Computed values

DFT (PBE) gives Cu2In5 (space group I4/mmm) (at 4 GPa) a density of states within about 0.2 eV of the Fermi level of 0.411 states/eV per atom.

GFN1-xTB (tight binding) predicts that C1 Ge3 Si6 Sn2 (space group No. 8) (ε_biax = -0.75% in the (001) plane) has an energy relative to the unstrained cell of 0.952 meV/atom and a mean in-plane stress, positive in tension of -0.959 GPa.

SevenNet-l3i5 (machine-learned potential) predicts that Li2HfMoO4 (space group P-6m2) has a shear modulus (Hill average) of 23.97 GPa, a Young's modulus (Hill average) of 67.10 GPa, an elastic constant C11 of 169.4 GPa, an elastic constant C12 of 92.10 GPa, an elastic constant C13 of 88.45 GPa and an elastic constant C33 of 134.5 GPa.

DFT (PBEsol) predicts that Ga1 N3 Sc2 (space group No. 164) (ε_biax = +1.2% in the (0001) plane) has a hole mass (harmonic mean over directions) of 0.666 m_e, an energy relative to the unstrained cell of 4.659 meV/atom and a mean in-plane stress, positive in tension of 5.814 GPa.

In experiments on ZrO2 (P42/nmc), the volume is 11.13 Å³/atom (diffraction). SevenNet-l3i5 (machine-learned potential) gives t-zirconia a volume of 11.7 Å³ per atom.

In the lab, CdSnAs2 (I-42d) shows a Young's modulus of 75.3 GPa. DFT (PBEsol) predicts that chalcopyrite cadmium tin arsenide has a shear modulus (Hill average) of 23.80 GPa, a Young's modulus (Hill average) of 62.38 GPa, an elastic constant C11 of 75.33 GPa, an elastic constant C12 of 44.92 GPa, an elastic constant C13 of 44.80 GPa and an elastic constant C33 of 74.26 GPa.

hybrid DFT (HSE06) gives Sn3Ge4Si3 (space group Cm) (+3% biaxial strain in the (11-20) plane) a calculated band gap of 0.00 eV.

In experiments on MgTiO3 (R-3), the Debye temperature is 687 K (from elastic constants, from the density and sound velocities measured by Liebermann). In experiments on MgTiO3 (ilmenite structure, R-3), the longitudinal speed of sound is 8.38 km/s (polycrystal) and the transverse speed of sound is 4.49 km/s (polycrystal). MACE-MPA-0 (machine-learned potential) gives LiNbO3-type magnesium titanate (space group No. 161) an elastic constant C44 of 63.44 GPa, a Poisson's ratio (Hill average) of 0.290, a longitudinal speed of sound in a polycrystal of 8.247 km/s, a transverse speed of sound in a polycrystal of 4.486 km/s and an elastic Debye temperature of 678.4 K.

DFT (PBE) gives B82 Ni2In (pressure: 4 GPa) a calculated band gap of 0.00 eV.

DFT (PBE) predicts that a nanosheet of molybdenum diselenide (both in-plane lattice constants changed by -1%) has an energy relative to the unstrained cell of 2.934 meV/atom and a mean in-plane stress, positive in tension of -1.404 N/m.

DFT (PBEsol) predicts that Ga2 In1 O6 Sc1 (space group No. 8) (ε_biax = +3% in the (001) plane) has an electron effective mass of 0.29 electron masses.

DFT (PBEsol) gives Cd1 S1 Se1 Zn1 (space group No. 25) a volume of 23.4 Å³ per atom.